crystal; space group; system; theory; remark; result; measured
CoPt4Zn; P4/mmm; -; DFT-r2SCAN; -; "lattice parameter along the a axis 2.751 Å; c-axis lattice parameter 11.30 Å; D_calc 17.56 g/cm³; mean nearest-neighbour distance 2.640 Å; mean bond length at the Zn site for 12-fold coordination 2.687 Å"; -
GaMn; P213; -; DFT-r2SCAN; -; "lattice parameter along the a axis 4.876 Å; D_calc 7.144 g/cm³; mean nearest-neighbour distance 2.582 Å; shortest Mn nearest-neighbour distance 2.582 Å; maximum distance from Mn to its first-shell neighbors 3.005 Å"; -
PbAg2O2; C2/c; +1.2% biaxial strain in the (010) plane; DFT-r2SCAN; -; "lattice parameter along the a axis 8.772 Å; b-axis length 8.751 Å; c-axis lattice parameter 6.158 Å; D_calc 8.496 g/cm³; mean nearest-neighbour distance 2.129 Å; shortest Ag nearest-neighbour distance 2.099 Å"; PbAg2O2 (C2/c): b = 8.704 Å (crystal structure refinement, on the paper's own axes)
GeSi3; Cmcm; -0.75% biaxial strain in the (001) plane; DFT-r2SCAN; -; "lattice parameter along the a axis 7.707 Å; b-axis length 10.89 Å; c-axis lattice parameter 3.899 Å; D_calc 3.185 g/cm³; mean nearest-neighbour distance 2.350 Å; shortest Si nearest-neighbour distance 2.338 Å"; -
AlSc6N7; Immm; -; DFT-HSE06; -; "lattice parameter along the a axis 3.127 Å; b-axis length 4.460 Å; c-axis lattice parameter 21.89 Å; D_calc 4.295 g/cm³; mean nearest-neighbour distance 2.192 Å; shortest N nearest-neighbour distance 2.124 Å"; -
AlInN2; Pmc21; -2.4% biaxial strain in the (010) plane; DFT-r2SCAN; -; "lattice parameter along the a axis 3.215 Å; b-axis length 5.881 Å; c-axis lattice parameter 5.245 Å; D_calc 5.687 g/cm³; mean nearest-neighbour distance 1.937 Å; shortest In nearest-neighbour distance 2.117 Å"; -
RbCsTeF6; P3; +1% biaxial strain in the (0001) plane; DFT-r2SCAN; -; "lattice parameter along the a axis 6.723 Å; c-axis lattice parameter 4.361 Å; D_calc 4.474 g/cm³; mean nearest-neighbour distance 2.248 Å; shortest Te nearest-neighbour distance 1.972 Å; maximum distance from Te to its first-shell neighbors 2.165 Å"; -
NbTaGe; Fmmm; +1% uniaxial strain along [001]; DFT-r2SCAN; -; "lattice parameter along the a axis 5.255 Å; b-axis length 8.739 Å; c-axis lattice parameter 8.861 Å; D_calc 11.31 g/cm³; mean nearest-neighbour distance 2.662 Å; shortest Ta nearest-neighbour distance 2.671 Å"; -
GaTaHfC; P-3m1; -0.5% biaxial strain in the (11-20) plane; DFT-r2SCAN; -; "lattice parameter along the a axis 3.185 Å; c-axis lattice parameter 13.64 Å; D_calc 12.18 g/cm³; mean nearest-neighbour distance 2.363 Å; shortest Hf nearest-neighbour distance 2.232 Å; maximum distance from Hf to its first-shell neighbors 2.239 Å"; -
Sc3O; R-3c; -; DFT-r2SCAN; -; "lattice parameter along the a axis 5.641 Å; c-axis lattice parameter 15.48 Å; D_calc 3.524 g/cm³; mean nearest-neighbour distance 2.243 Å"; -
Pd3ScMg2; P4/mmm; -1.5% uniaxial strain along [110]; DFT-r2SCAN; -; "lattice parameter along the a axis 3.231 Å; c-axis lattice parameter 9.431 Å; D_calc 6.966 g/cm³; mean nearest-neighbour distance 2.748 Å; shortest Sc nearest-neighbour distance 2.775 Å; maximum distance from Sc to its first-shell neighbors 2.808 Å"; -
WSSe; R3m; -; r2SCAN+D3(BJ); -; "lattice parameter along the a axis 3.235 Å; c-axis lattice parameter 19.02 Å; D_calc 8.522 g/cm³; mean nearest-neighbour distance 2.449 Å; shortest Se nearest-neighbour distance 2.525 Å; maximum distance from Se to its first-shell neighbors 2.525 Å"; -
YN; P63/mmc; -; DFT-r2SCAN; -; "lattice parameter along the a axis 4.019 Å; c-axis lattice parameter 4.904 Å; D_calc 4.982 g/cm³; mean nearest-neighbour distance 2.320 Å; shortest N nearest-neighbour distance 2.320 Å; maximum distance from N to its first-shell neighbors 2.452 Å"; YN (Fm-3m): density 5.89 g/cm³ (X-ray density)
wurtzite CdSe; P63mc; -1% biaxial strain in the (0001) plane; DFT-PBEsol; -; "lattice parameter along the a axis 4.253 Å; c-axis lattice parameter 7.076 Å; D_calc 5.735 g/cm³; mean nearest-neighbour distance 2.619 Å; shortest Cd nearest-neighbour distance 2.619 Å; maximum distance from Cd to its first-shell neighbors 2.628 Å"; "unstrained CdSe (P63mc): a = 4.299, c = 7.015 Å (300 K); unstrained CdSe (wurtzite, P63mc): density 5.6738 g/cm³ (298 K, X-ray density)"
Al4AsSb3; I-42m; -; DFT-r2SCAN; -; "lattice parameter along the a axis 6.053 Å; c-axis lattice parameter 12.09 Å; D_calc 4.110 g/cm³; mean nearest-neighbour distance 2.557 Å"; -
Au2TiHf; P4mm; at 10 GPa; DFT-r2SCAN; -; "lattice parameter along the a axis 3.348 Å; c-axis lattice parameter 6.089 Å; D_calc 15.09 g/cm³; mean nearest-neighbour distance 2.742 Å; shortest Hf nearest-neighbour distance 2.784 Å; maximum distance from Hf to its first-shell neighbors 3.348 Å"; -
K3P; P63/mmc; -; DFT-r2SCAN; -; "lattice parameter along the a axis 5.676 Å; c-axis lattice parameter 10.04 Å; D_calc 1.758 g/cm³; mean nearest-neighbour distance 3.299 Å; shortest K nearest-neighbour distance 3.277 Å; maximum distance from K to its first-shell neighbors 3.691 Å"; a = 5.691, c = 10.05 Å (Na3As type)
chalcopyrite MgSiN2; -; -; DFT-r2SCAN; -; "lattice parameter along the a axis 4.588 Å; c-axis lattice parameter 8.013 Å; D_calc 3.167 g/cm³; mean nearest-neighbour distance 1.835 Å; shortest N nearest-neighbour distance 1.750 Å; maximum distance from N to its first-shell neighbors 1.750 Å"; MgSiN2 (Pna21): density 3.12 g/cm³ (X-ray density, X-ray powder diffraction)
Ti2Se; P63/mmc; -1.2% biaxial strain in the (0001) plane; DFT-r2SCAN; -; "lattice parameter along the a axis 3.244 Å; c-axis lattice parameter 11.36 Å; D_calc 5.608 g/cm³; mean nearest-neighbour distance 2.587 Å; shortest Ti nearest-neighbour distance 2.587 Å; maximum distance from Ti to its first-shell neighbors 2.819 Å"; -
InRh2Fe; R-3m; +2% biaxial strain in the (0001) plane; DFT-r2SCAN; not the ground state; "lattice parameter along the a axis 4.472 Å; c-axis lattice parameter 10.61 Å; D_calc 10.21 g/cm³; mean nearest-neighbour distance 2.646 Å; shortest In nearest-neighbour distance 2.665 Å; maximum distance from In to its first-shell neighbors 2.725 Å"; -
CaHOF; Pmn21; -; DFT-r2SCAN; -; "lattice parameter along the a axis 3.533 Å; b-axis length 5.582 Å; c-axis lattice parameter 4.923 Å; D_calc 2.603 g/cm³; mean nearest-neighbour distance 1.531 Å; mean bond length at the Ca site for 6-fold coordination 2.324 Å"; -
KSbS2; C2/c; -1.5% uniaxial strain along [010]; DFT-r2SCAN; -; "lattice parameter along the a axis 8.922 Å; b-axis length 9.063 Å; c-axis lattice parameter 6.913 Å; D_calc 3.155 g/cm³; mean nearest-neighbour distance 2.633 Å; shortest S nearest-neighbour distance 2.439 Å"; "KSbS2 (C2/c): a = 8.75, b = 8.98, c = 6.84 Å (on the paper's own axes); unstrained KSbS2 (monoclinic, C2/c): density 3.26 g/cm³ (X-ray density)"
Sr2Sb2O2S3; C2/m; +2.4% biaxial strain in the (001) plane; DFT-r2SCAN; -; "lattice parameter along the a axis 13.31 Å; b-axis length 3.998 Å; c-axis lattice parameter 9.496 Å; D_calc 4.430 g/cm³; mean nearest-neighbour distance 2.341 Å; shortest S nearest-neighbour distance 2.730 Å"; -
Sn3Pb3S2Se4; P-3m1; +1.5% uniaxial strain along [1-100]; DFT-r2SCAN; -; "lattice parameter along the a axis 4.307 Å; c-axis lattice parameter 20.79 Å; D_calc 6.811 g/cm³; mean nearest-neighbour distance 3.000 Å; shortest Pb nearest-neighbour distance 2.987 Å; maximum distance from Pb to its first-shell neighbors 3.087 Å"; -
AlVNb6; Cmmm; -; DFT-r2SCAN; -; "lattice parameter along the a axis 6.627 Å; b-axis length 9.143 Å; c-axis lattice parameter 4.532 Å; D_calc 7.685 g/cm³; mean nearest-neighbour distance 2.780 Å"; -
CaYPt2; C2; -; DFT-r2SCAN; -; "lattice parameter along the a axis 3.863 Å; b-axis length 10.64 Å; c-axis lattice parameter 4.355 Å; D_calc 9.633 g/cm³; mean nearest-neighbour distance 2.870 Å; mean bond length at the Y site for 7-fold coordination 2.992 Å"; -
TiGeO4; I-4m2; -; DFT-HSE06; -; "lattice parameter along the a axis 3.692 Å; c-axis lattice parameter 9.614 Å; D_calc 4.675 g/cm³; mean nearest-neighbour distance 1.892 Å; shortest Ge nearest-neighbour distance 1.885 Å; maximum distance from Ge to its first-shell neighbors 1.890 Å"; -
h-BN; -; -; r2SCAN+rVV10; -; "lattice parameter along the a axis 2.502 Å; c-axis lattice parameter 6.460 Å; D_calc 2.353 g/cm³; mean nearest-neighbour distance 1.445 Å; shortest B nearest-neighbour distance 1.445 Å; maximum distance from B to its first-shell neighbors 1.445 Å"; a = 2.504, c = 6.66 Å, density 2.255 g/cm³ (hexagonal, 293 K)
AlGaYLa; F-43m; -; DFT-r2SCAN; -; "lattice parameter along the a axis 7.380 Å; D_calc 5.362 g/cm³; mean nearest-neighbour distance 3.196 Å"; -
CaAuAgGe2; F222; -; DFT-r2SCAN; doubtful: the k-mesh, or the interpolation on it, may be too coarse; "lattice parameter along the a axis 6.162 Å; b-axis length 6.176 Å"; -
ZnMgTe2; I-42d; +0.5% biaxial strain in the (110) plane; DFT-HSE06; -; "lattice parameter along the a axis 6.327 Å; c-axis lattice parameter 12.61 Å; D_calc 4.540 g/cm³; mean nearest-neighbour distance 2.704 Å; shortest Zn nearest-neighbour distance 2.674 Å; maximum distance from Zn to its first-shell neighbors 2.679 Å"; -
Ir2CoScB2; Cccm; -2% biaxial strain in the (010) plane; DFT-r2SCAN; -; "lattice parameter along the a axis 5.080 Å; b-axis length 9.403 Å; c-axis lattice parameter 5.894 Å; D_calc 12.03 g/cm³; mean nearest-neighbour distance 2.242 Å; shortest Sc nearest-neighbour distance 2.937 Å"; -